Formula; Symmetry; System; expt.; Method; Remark; Result
GaSiSb; P-3m1, No. 164; -; -; HSE; -; volume 26 Å³/atom
Ti5Nb3; P4/mmm, No. 123; -; -; r²SCAN; -; volume 17 Å³/atom
Ba3P2O2Se6; P-3m1, No. 164; +1.5% (0001) biaxial strain; -; GGA-PBEsol; -; "energy relative to the unstrained cell 1.862 meV/atom; mean in-plane stress, positive in tension 0.715 GPa"
Hf2GeSb3; P-4m2; -; -; HSE; -; calculated band gap 0.0 eV
PtO2F2; P-1, No. 2; -; -; r2SCAN+rVV10; -; lowest optical phonon at the zone centre (negative if imaginary) 114.6 cm⁻¹
L12-ordered Fe3Pt; -; -; saturation moment per atom 2.2 μB (Cu3Au (L1_2) type, ordered, extrapolated to 0 K, magnetization); TM; -; net moment 2.2 μB/atom
CsRbLa2O4; P-6m2; +3% biaxial strain in the (0001) plane, other dimensions held; -; r²SCAN; -; "mean distance to the nearest neighbour 2.667 Å; shortest distance from Rb to its first shell of neighbours 3.075 Å; longest distance from Rb to its first shell of neighbours 3.075 Å"
BeZnHg4TeSe5; Cm; -; -; r2SCAN+SOC; doubtful: the gap is so narrow that the bands may be crossed or inverted; calculated band gap 0.1 eV
Ga2PAs; P2_1/m, No. 11; -; -; GAM; -; volume 23 Å³/atom
IrGe; R-3m, No. 166; -; IrGe (orthorhombic MnP-type, Pnma): Debye temperature 158 K (ceramic, calorimetric, low-temperature specific heat fit below 6 K); PET-OMAD-S (machine-learned potential); -; "elastic constant C44 60.46 GPa; Poisson's ratio (Hill average) 0.438; longitudinal speed of sound in a polycrystal 3.999 km/s; transverse speed of sound in a polycrystal 1.327 km/s; elastic Debye temperature 176.3 K"
Sr2Bi2S5; C2/m, No. 12; -; -; GGA-PBEsol; -; bulk modulus 54 GPa
HfPtPd2; P4/mmm, No. 123; -; -; r²SCAN; -; energy of formation -1.0 eV/atom
B8 AlAs; -; +2.4% (0001) biaxial strain; unstrained AlAs (F-43m): band gap 2.16 eV (approximate); optB88-vdW; -; calculated band gap 0.0 eV
In5NP2As2; R3m, No. 160; external pressure of 4 GPa; -; PET-MAD-S 1.6+D3(BJ) (machine-learned potential); -; volume 23 Å³/atom
AgCuTl2Te4; I-4, No. 82; -; -; PET-MAD-S 1.6 (machine-learned potential); -; energy of formation -0.2 eV/atom
Ta2Fe2Ir3Rh; Fmmm, No. 69; -; -; AM05; -; "density of states within about 0.2 eV of the Fermi level 0.878 states/eV per atom; spin polarisation near the Fermi level -17.27 %; largest spin moment on one atom 1.811 μB"
Ti3Cu4Ge2; P-62m, No. 189; -; -; optB88-vdW; -; calculated band gap 0.0 eV
B4PAs2Sb; Pmm2, No. 25; +1% (100) biaxial strain; -; SCAN+rVV10; -; volume 14 Å³/atom
VGaF6; R-3; +1.5% biaxial strain in the (0001) plane; -; SevenNet-l3i5 (machine-learned potential); -; "energy relative to the unstrained cell 0.755 meV/atom; mean in-plane stress, positive in tension 0.618 GPa"
Zr2GaO; Cm; -; -; MACE-MPA-0 (machine-learned potential); doubtful: it relaxed to a cell whose proportions differ from the given one's by over 8%; highest zone-centre vibration of the computed cell 370.1 cm⁻¹
CaMgGe; P4/nmm, No. 129; -; -; optPBE-vdW; -; volume 24 Å³/atom
LaCoAl5; P4/mmm, No. 123; -; -; r²SCAN; -; volume 18 Å³/atom
Y2TaNbO8; C2; -; -; GGA-PBEsol; -; static permittivity 20
Cd4SSeTe2; P-42m, No. 111; -; -; LDA; doubtful: it includes the strain energy of another functional's geometry; energy of formation -0.4 eV/atom